Computed values

PET-OMat-S (machine-learned potential) gives fluorite-type PtGa2 (space group #225) a volume of 18 Å³ per atom. In experiments on PtGa2 (Fm-3m), the volume is 17.21 Å³/atom (diffraction).
PBEsol gives tetragonal SnGe4Se3Te2 (space group #107) a volume of 25 Å³ per atom.